Computed values

| Crystal | Space group | Case | Theory | Result | observed |
|---|---|---|---|---|---|
| scandium tantalate | P2_1, monoclinic | - | PBE | lattice constant a 5.058 angstrom; b 5.096 angstrom; cell length c 5.277 angstrom; volumetric mass density 7.181 g/cm³; nearest-neighbor distance averaged over all atoms 2.027 angstrom; lattice angle β of the conventional cell 99.69 degrees | - |
| PdSeS | P2_1/c, monoclinic | -2.4% biaxial strain in the (010) plane | PBEsol | lattice constant a 5.534 angstrom; b 8.083 angstrom; cell length c 5.442 angstrom; volumetric mass density 5.934 g/cm³; nearest-neighbor distance averaged over all atoms 2.263 angstrom; distance from palladium to the closest atom in its first coordination shell 2.300 angstrom | - |
| FeNbS4 | P-6m2, hexagonal | spins ferromagnetic | PBE+D3(BJ) | lattice constant a 3.232 angstrom; cell length c 11.39 angstrom; volumetric mass density 4.465 g/cm³; nearest-neighbor distance averaged over all atoms 2.370 angstrom | - |
| CrFeAlSb | P2_1, monoclinic | -2% uniaxial strain along [001] | PBE | lattice constant a 4.953 angstrom; b 5.079 angstrom; cell length c 4.846 angstrom; volumetric mass density 6.990 g/cm³; nearest-neighbor distance averaged over all atoms 2.540 angstrom; distance from chromium to the closest atom in its first coordination shell 2.596 angstrom | - |
| ordered Sc0.5In0.5N | C2/m, monoclinic | - | PBEsol | lattice constant a 10.69 angstrom; b 3.233 angstrom; cell length c 5.567 angstrom; volumetric mass density 6.566 g/cm³; nearest-neighbor distance averaged over all atoms 2.252 angstrom; lattice angle β of the conventional cell 99.20 degrees | - |
| MoRu4 | P-6m2 | -2% biaxial strain in the (0001) plane | PBEsol | lattice constant a 2.656 angstrom; cell length c 21.84 angstrom; volumetric mass density 12.45 g/cm³; nearest-neighbor distance averaged over all atoms 2.636 angstrom; distance from ruthenium to the closest atom in its first coordination shell 2.626 angstrom; d_max from Ru to its first coordination shell 2.728 angstrom | - |
| PtNi3Si4 | R3, rhombohedral | +1.6% uniaxial strain along [0001] | LDA | lattice constant a 6.427 angstrom; cell length c 7.956 angstrom; volumetric mass density 8.464 g/cm³; nearest-neighbor distance averaged over all atoms 2.349 angstrom; distance from silicon to the closest atom in its first coordination shell 2.327 angstrom; d_max from Si to its first coordination shell 2.982 angstrom | - |
| Dy2La3CoPb3 | P6_3/mcm, hexagonal | - | PBE | lattice constant a 9.541 angstrom; cell length c 6.842 angstrom | - |
| Zr3O | P6322 | - | PBE | lattice constant a 5.652 angstrom; cell length c 5.216 angstrom; volumetric mass density 6.667 g/cm³; nearest-neighbor distance averaged over all atoms 2.277 angstrom | Zr3O (P6322): a = 5.617, c = 5.185 Å (powder, doped, neutron diffraction) |
| GaAl2BP4 | Pm, monoclinic | - | PBE | lattice constant a 7.479 angstrom; b 3.705 angstrom; cell length c 10.61 angstrom; volumetric mass density 2.919 g/cm³; nearest-neighbor distance averaged over all atoms 2.200 angstrom; lattice angle β of the conventional cell 90.34 degrees | - |
| ordered In0.5GaAl0.5O3 | Cm, monoclinic | -0.8% biaxial strain in the (001) plane | PBE | lattice constant a 12.42 angstrom; b 3.105 angstrom; cell length c 6.111 angstrom; volumetric mass density 5.473 g/cm³; nearest-neighbor distance averaged over all atoms 1.895 angstrom; distance from aluminum to the closest atom in its first coordination shell 1.831 angstrom | - |
| aluminum selenide | P-3m1, trigonal | +2.4% uniaxial strain along [1-100] | PBE+D3(BJ) | lattice constant a 3.713 angstrom; cell length c 9.204 angstrom; volumetric mass density 4.463 g/cm³; nearest-neighbor distance averaged over all atoms 2.504 angstrom; distance from selenium to the closest atom in its first coordination shell 2.448 angstrom; d_max from Se to its first coordination shell 2.819 angstrom | unstrained Al2Se3 (defect wurtzite, P63mc): density 3.91 g/cm³ |
| Ba2Pt5Pd5 | Cmmm, orthorhombic | -1.5% biaxial strain in the (001) plane | PBEsol | lattice constant a 5.342 angstrom; b 9.313 angstrom; cell length c 8.848 angstrom; volumetric mass density 13.45 g/cm³; nearest-neighbor distance averaged over all atoms 2.751 angstrom; distance from palladium to the closest atom in its first coordination shell 2.684 angstrom | - |
| Ta2Co | I4/mcm, tetragonal | +2% biaxial strain in the (001) plane | PBE | lattice constant a 6.248 angstrom; cell length c 4.897 angstrom; volumetric mass density 14.62 g/cm³; nearest-neighbor distance averaged over all atoms 2.580 angstrom; distance from cobalt to the closest atom in its first coordination shell 2.448 angstrom; d_max from Co to its first coordination shell 2.646 angstrom | unstrained Ta2Co (I4/mcm): a = 6.116, c = 4.969 Å (diffraction) |
| ordered SnS1.5Se0.5 | - | nanosheet | PBEsol | lattice constant a 3.685 angstrom; b 6.376 angstrom; nearest-neighbor distance averaged over all atoms 2.592 angstrom; thickness t measured between outermost atomic centres 3.095 angstrom | - |
| ScCu2InO4 | P-3m1, trigonal | +2% uniaxial strain along [1-100] | PBE | lattice constant a 3.348 angstrom; cell length c 11.54 angstrom; volumetric mass density 5.270 g/cm³; nearest-neighbor distance averaged over all atoms 1.926 angstrom; distance from scandium to the closest atom in its first coordination shell 2.152 angstrom; d_max from Sc to its first coordination shell 2.178 angstrom | - |
| CoIr3Ni2Si3 | P3m1 | - | r2SCAN | lattice constant a 3.816 angstrom; cell length c 9.755 angstrom; volumetric mass density 11.30 g/cm³; nearest-neighbor distance averaged over all atoms 2.321 angstrom | - |
| KFeSe2 | C2/c, monoclinic | -1.5% biaxial strain in the (001) plane | PBEsol | lattice constant a 7.009 angstrom; b 11.35 angstrom; cell length c 5.448 angstrom; volumetric mass density 4.204 g/cm³; nearest-neighbor distance averaged over all atoms 2.563 angstrom; distance from selenium to the closest atom in its first coordination shell 2.307 angstrom | - |
| InGa4AlN6 | P3m1 | - | PBEsol | lattice constant a 3.222 angstrom; cell length c 15.83 angstrom; volumetric mass density 5.889 g/cm³; nearest-neighbor distance averaged over all atoms 1.945 angstrom; distance from aluminum to the closest atom in its first coordination shell 1.892 angstrom; d_max from Al to its first coordination shell 1.942 angstrom | - |
| WReSSe3 | P3m1 | - | PBE+D3(BJ) | lattice constant a 3.259 angstrom; cell length c 12.47 angstrom; volumetric mass density 9.251 g/cm³; nearest-neighbor distance averaged over all atoms 2.483 angstrom | - |
| In7P6As | R3m, rhombohedral | -0.8% biaxial strain in the (0001) plane | PBEsol | lattice constant a 4.145 angstrom; cell length c 71.99 angstrom; volumetric mass density 4.951 g/cm³; nearest-neighbor distance averaged over all atoms 2.544 angstrom; distance from phosphorus to the closest atom in its first coordination shell 2.540 angstrom; d_max from P to its first coordination shell 2.546 angstrom | - |
| Ti3NiSi4 | Pm, monoclinic | - | PBEsol | lattice constant a 4.940 angstrom; b 3.869 angstrom; cell length c 5.906 angstrom; volumetric mass density 4.751 g/cm³; nearest-neighbor distance averaged over all atoms 2.427 angstrom; lattice angle β of the conventional cell 103.1 degrees | - |
| Cr3Ge | Pm-3m, cubic | - | PBEsol | lattice constant a 3.616 angstrom; volumetric mass density 8.027 g/cm³; nearest-neighbor distance averaged over all atoms 2.557 angstrom; distance from chromium to the closest atom in its first coordination shell 2.557 angstrom; d_max from Cr to its first coordination shell 2.557 angstrom | Cr3Ge (cubic, Pm-3n): density 7.68 g/cm³ (theoretical) |
| wurtzite indium arsenide | - | -1.5% biaxial strain in the (0001) plane | PBE | lattice constant a 4.291 angstrom; cell length c 7.214 angstrom; volumetric mass density 5.477 g/cm³; nearest-neighbor distance averaged over all atoms 2.647 angstrom; distance from indium to the closest atom in its first coordination shell 2.647 angstrom; d_max from In to its first coordination shell 2.674 angstrom | unstrained InAs (F-43m): density 5.655 g/cm³ (single crystal, 293 K); unstrained InAs (wurtzite, P63mc): a = 4.274 Å |